Cu2Co (space group I4/mmm), (001) surface, 16.5 Å film by DFT (PBEsol) -> surface energy per unit area 1.83 J/m^2
AlRu (space group P2_13) by DFT (PBEsol) -> average DOS within approximately ±0.2 eV of the Fermi level 0.735 states/eV per atom
orthorhombic PtSi (space group Pnma), (001) surface, 14.8 Å film by DFT (PBE) -> average DOS within approximately ±0.2 eV of the Fermi level 0.347 states/eV per atom
SnGaCu6 (space group P-6m2), Zn_Ga defect, 1 in 6 by r2SCAN meta-GGA -> cell length a 5.331 Å, c lattice constant 4.252 Å, average of the 12 shortest interatomic distances from the doping site 2.645 Å, ΔV/V (per-atom volumes) -0.199 %
Si5GeAs3P3, 2D sheet by PET-OMAD-S (machine-learned potential) -> mixing energy relative to isostructural Ge2AsP and Si2AsP sheets 9.582 meV/atom
Al2Ga3P3As2 (space group Imm2), (100) surface, 5.9 Å film by DFT (PBE) -> IP 5.17 eV
ZrNbN2 (space group P-6m2), (11-20) surface, 7.7 Å film by DFT (PBE) -> surface energy per unit area 2.34 J/m^2
LiAuI4 (space group P21/c), sheet, 2 layers by r²SCAN+D3(BJ) -> theoretical energy band gap 0.79 eV
L10 FeNi (space group P4/mmm) by HSE06 hybrid DFT -> largest local spin magnetic moment μ_spin 3.186 μB [experimental value: Fe0.5Ni0.5 (alloy, Fm-3m): ordered moment 2.6 μB (for Fe, neutron diffraction and magnetometry)]
PdHf2 (space group I4/mmm), (100) surface, 9.8 Å film by BLYP -> average DOS within approximately ±0.2 eV of the Fermi level 0.784 states/eV per atom
Sn8CuAu (space group C222), (010) surface, 5.8 Å film by DFT (PBEsol) -> average nearest-neighbour interatomic distance 2.720 Å, slab thickness d between the centres of the outermost atoms 2.752 Å, minimum nearest-neighbour distance 2.706 Å
SrCa6Pb (space group P4/mmm), neutral Ca interstitial, 32-atom cell, from the pure elements by DFT (PBEsol) -> E_f 1.49 eV
ZnMgK2F6 (space group Fm-3m), neutral Mg_K defect, 30-atom cell, from the pure elements by MACE-MPA-0 (machine-learned potential) -> E_f 1.13 eV
Ti6BSn2 (space group P-62m), Sb_Sn defect, 1 in 6 by DFT (PBE) -> average DOS within approximately ±0.4 eV of the Fermi level 0.773 states/eV per atom
B2 KCl (space group Pm-3m) by PBE0 -> theoretical energy band gap 7.32 eV [experimental value: KCl (Fm-3m): band gap 8.7 eV]
B2CSe (space group R3m), neutral V_B defect (3-fold site), 28-atom cell by DFT (PBE) -> average outward displacement of the defect's nearest neighbors 0.365 Å, maximum host-atom displacement Δr_max 0.367 Å
GaS (space group P-6m2), 2D sheet, 2 layers by MACE-MPA-0+D3(BJ) (machine-learned potential) -> cleaving energy 0.33 J/m^2
Sn3Si5 (space group P1), Sb substituting for Si (site 4 of 5), 1 in 20 by r2SCAN meta-GGA -> average DOS within approximately ±0.4 eV of the Fermi level 0.169 states/eV per atom
AlRbGeO4 (space group P6_3) by DFT (PBE) -> ε∞ (isotropic average) 2.651, orientationally averaged refractive index in the long-wavelength limit 1.628, birefringence (ne − no) -0.012
Ga6MnLa2 (space group Fm-3m), (111) surface, 5.1 Å film by DFT (PBEsol) -> average DOS within approximately ±0.2 eV of the Fermi level 0.691 states/eV per atom, spin polarization around the Fermi energy -13.31 %, largest local spin magnetic moment μ_spin 2.300 μB
AlSc (space group R-3m), Fe_Al defect, under +4.5% of biaxial strain in the (111) plane, 1 in 16 by DFT (PBEsol) -> cell length a 4.943 Å, c lattice constant 5.723 Å, average of the 8 shortest interatomic distances from the doping site 2.879 Å, ΔV/V (per-atom volumes) -0.662 %
ScGaO3 (space group R-3) by revPBE (remark: doubtful: it includes the strain energy of another functional's geometry) -> mixing energy relative to Ga2O3 and Sc2O3 in the R-3 structure -11.00 meV/atom
TaNbN2 (space group P-6), C substituting for N, 1 in 18 by r2SCAN meta-GGA (remark: doubtful: it includes the strain energy of another functional's geometry) -> ΔE_sub 1.52 eV
InGa2As3 (space group P3m1), neutral Ga-on-As antisite (site 3 of 6), 36-atom cell by HSE03 (remark: doubtful: the moment doesn't fit the electron count, so bands are partly filled on this k-mesh) -> theoretical energy separation between the highest filled and lowest empty states 0.000 eV, total spin magnetic moment of the cell 1 μB, largest local spin magnetic moment μ_spin 0.136 μB